DFT results

Task: estimate the optB88-vdW result for ordered MoSe₁.₅Te₀.₅ [C2/m].
Answer: volume per atom 22.9 Å^3/atom

Q: What does PBEsol give for Al₃PAs₂ [Imm2]?
A: The volume per atom is 22.1 Å^3/atom.

Q: What does PET-OMat-S (machine-learned potential) give for ScTe [Fm3̄m]?
A: The volume per atom is 25.6 Å^3/atom.
When ScTe (P63/mmc) is measured, the volume is 24.71 Å³/atom (293 K, diffraction).

Task: estimate the HSE06 result for ordered KYSiSe₀.₅S₃.₅ [P1].
Answer: volume per atom 25.5 Å^3/atom

Q: What does PET-OMat-S (machine-learned potential) give for Ga₄YMg₂ [C2/c]?
A: The volume per atom is 20.1 Å^3/atom.

Task: estimate the SevenNet-l3i5 (machine-learned potential) result for L21 AlNi₂Ta.
Answer: volume per atom 13.3 Å^3/atom

Task: estimate the PBEsol result for C14 V₂Ta.
Answer: volume per atom 14.6 Å^3/atom
Measurements on V2Ta (Fd-3m) find a volume of 15.29 Å³/atom (diffraction).

Task: estimate the PBEsol result for ordered Mg₀.₂Cd₀.₈S [I4̄m2].
Answer: volume per atom 24.2 Å^3/atom

Q: What does PBEsol give for InAu₃Y₃Mg₂ [Amm2]?
A: The volume per atom is 22.1 Å^3/atom.

Q: What does SOGGA give for BiBaSb [C2/c]?
A: The volume per atom is 32.8 Å^3/atom.

Task: estimate the MACE-MPA-0 (machine-learned potential) result for CdZn₂Be₃Se₃Te₃ [P31m].
Answer: volume per atom 24.3 Å^3/atom

Task: estimate the EAM (force field) result for Ni2AgCuAl4 [Pmm2].
Answer: volume per atom 14.9 Å^3/atom

Q: What does r2SCAN give for BiScSe₃ [P2₁/m]?
A: The volume per atom is 28.3 Å^3/atom.

Q: What does PET-OMat-S (machine-learned potential) give for In₂Ce₃ [Immm] (remark: doubtful: it relaxed to a cell whose proportions differ from the given one's by over 8%)?
A: The volume per atom is 29.5 Å^3/atom.

Q: What does BLYP+D3 give for Mg2Hg2SeTe3 [Pm]?
A: The volume per atom is 33.2 Å^3/atom.

Q: What does PBEsol give for InAlMgTe₄ [Ama2]?
A: The volume per atom is 33.1 Å^3/atom.

Task: estimate the PBEsol result for W₄V₅ [I4/mmm].
Answer: volume per atom 14.1 Å^3/atom

Task: estimate the PET-MAD-S 1.6 (machine-learned potential) result for Cu₂SiTe₃ [Cm].
Answer: volume per atom 26.1 Å^3/atom

Q: What does PBEsol give for Ni₂Co₄Nb₅Ti [Imm2]?
A: The volume per atom is 13.5 Å^3/atom.

Q: What does r2SCAN give for VNbSi [Pnma]?
A: The volume per atom is 14.6 Å^3/atom.

Task: estimate the r2SCAN result for TaGaSrO₅ [C2/c].
Answer: volume per atom 13.7 Å^3/atom

Task: estimate the PET-OMat-S (machine-learned potential) result for Pt6SiGe [I-42m].
Answer: volume per atom 15.3 Å^3/atom

Task: estimate the r2SCAN result for Au₄InTlK₂I₈ [P222].
Answer: volume per atom 39.3 Å^3/atom

Q: What does PET-OMAD-S (machine-learned potential) give for Cd2HgTe3 [Cc]?
A: The volume per atom is 34.4 Å^3/atom.